Compound	Symmetry	System	Functional	Remark	Result	observed
Al$_3$Ni$_2$Nb	P4/mmm, tetragonal	-	DFT-r2SCAN	-	near-Fermi-level density of states (DOS, window half-width ≈ 0.2 eV) 0.385 states/eV per atom; Drude ħω_p (rms average over x, y and z) 4.858 eV; unscreened plasma energy in the basal plane 4.827 eV; ħω_p,c 4.920 eV; bulk resistivity × MFP, directional mean 12.62 10⁻¹⁶ Ω m²; ρ$_{0λ}$ within the basal plane 12.90 10⁻¹⁶ Ω m²	-
ThCr2Si2-type LaCo2Si2	I4/mmm	-	WC	-	near-Fermi-level density of states (DOS, window half-width ≈ 0.2 eV) 0.776 states/eV per atom	-
Ti$_2$LaKO$_6$	C2/m, monoclinic	-	CAM-B3LYP+SOC	-	theoretical E$_g$ (direct) 8.240 eV	-
AgTa$_2$	I4/mmm, tetragonal	-	DFT-r2SCAN	-	near-Fermi-level density of states (DOS, window half-width ≈ 0.2 eV) 0.561 states/eV per atom; Fermi velocity averaged over the Fermi surface 5.889 10⁵ m/s; Drude ħω_p (rms average over x, y and z) 5.916 eV; unscreened plasma energy in the basal plane 6.347 eV; ħω_p,c 4.943 eV; bulk resistivity × MFP, directional mean 9.724 10⁻¹⁶ Ω m²	-
V2Se	P4/nmm	on the lattice of V2Te	r2SCAN+rVV10	-	near-Fermi-level density of states (DOS, window half-width ≈ 0.2 eV) 0.839 states/eV per atom	-
half-Heusler CuMgSb	-	using the MgRhSb cell parameters	DFT-PBEsol	-	theoretical E$_{gap}$ 0.00 eV	-
Ru$_5$Ge	P$\bar{3}$m1, trigonal	-	DFT (LDA)	-	V/N 13.5 Å3/atom	-
BiAgF$_4$	I4$_1$/amd, tetragonal	biaxially strained by +1.6% in the (001) plane	DFT-HSE06	without LO-TO splitting	highest phonon wavenumber at q = 0 (without LO–TO splitting) 415 1/cm	-
CuSrSi$_3$	I4mm, tetragonal	-	DFT-HSE06	-	near-Fermi-level density of states (DOS, window half-width ≈ 0.2 eV) 0.162 states/eV per atom	-
PdSrAs	P6$_3$/mmc, hexagonal	using the SrPdP cell parameters	DFT-PBEsol	without LO-TO splitting	highest phonon wavenumber at q = 0 (without LO–TO splitting) 289 1/cm	-
In2Ga3P3Te3	Pmm2	-	DFT-r2SCAN	-	ρ 5.128 g/cc; average nearest-neighbor distance ⟨d$_{NN}$⟩ 2.494 angstrom; unit-cell edge length a 4.062 angstrom; b-axis length 12.75 angstrom; c-axis length 5.719 angstrom; mean bond length at the Te site for 2-fold coordination 2.726 angstrom	-
RuPSe	P21/c	-	DFT-r2SCAN	-	theoretical E$_{gap}$ 0.33 eV	-
Pd$_5$Ru	P$\bar{6}$2m, hexagonal	-	DFT (LDA)	-	near-Fermi-level density of states (DOS, window half-width ≈ 0.2 eV) 1.901 states/eV per atom	-
Zn$_2$Mg$_3$O$_5$	C2/m, monoclinic	biaxially strained by -0.75% in the (010) plane	DFT-r2SCAN	-	V/N 9.4 Å3/atom	-
zinc-blende MgSe	-	(001) biaxial strain, ε$_∥$ = +1.6%, ε$_⊥$ = 0	DFT-HSE06	-	theoretical E$_g$ (direct) 3.467 eV	unstrained MgSe (zincblende, F-43m): band gap = 4.0 eV
Mg4ZnCd3Al4	P-43m	-	DFT-PBEsol	without LO-TO splitting	highest phonon wavenumber at q = 0 (without LO–TO splitting) 255 1/cm	-
Sn$_2$CuAg	P4/mmm, tetragonal	-	BLYP	-	heat of formation 0.25 eV atom⁻¹	-
Be$_4$Te$_3$Se	Amm2, orthorhombic	(010) biaxial strain, ε$_∥$ = +3%, ε$_⊥$ = 0	AM05	-	energy relative to the unstrained structure 15.46 meV/atom; mean in-plane stress σ$_∥$ (positive = tensile) 3.593 GPa	-
Pb$_4$SbBiO	I4mm, tetragonal	-	DFT-PBEsol	-	heat of formation -0.24 eV atom⁻¹	-
InZnTi$_4$O$_2$	P$\bar{6}$m2, hexagonal	biaxially strained by -2.4% in the (10$\bar{1}$0) plane	HISS	-	V/N 12.9 Å3/atom	-
CuAgF$_6$	R$\bar{3}$, rhombohedral	biaxially strained by -1.2% in the (11$\bar{2}$0) plane	DFT-r2SCAN	-	largest local magnetic moment (spin contribution) 1.076 μB; energy relative to the unstrained structure 1.135 meV/atom; mean in-plane stress σ$_∥$ (positive = tensile) -1.251 GPa	-
Mg2Si	Fm-3m	+1% biaxial strain in the (111) plane	N12	without LO-TO splitting	highest phonon wavenumber at q = 0 (without LO–TO splitting) 310 1/cm	unstrained Mg2Si (Fm-3m): highest zone-centre phonon = 266.9 cm⁻¹ (300 K, infrared-active TO mode)
SnGe7Si4	P1	-0.8% biaxial strain in the (001) plane	DFT-r2SCAN	-	longest Sn–neighbour distance in the first coordination sphere 2.595 angstrom; strain component in the direction normal to (001) 0.300 %	-
BiRbSTe	R3m, rhombohedral	-	PET-OMAD-S (machine-learned potential)	without LO-TO splitting	highest phonon wavenumber at q = 0 (without LO–TO splitting) 207 1/cm	-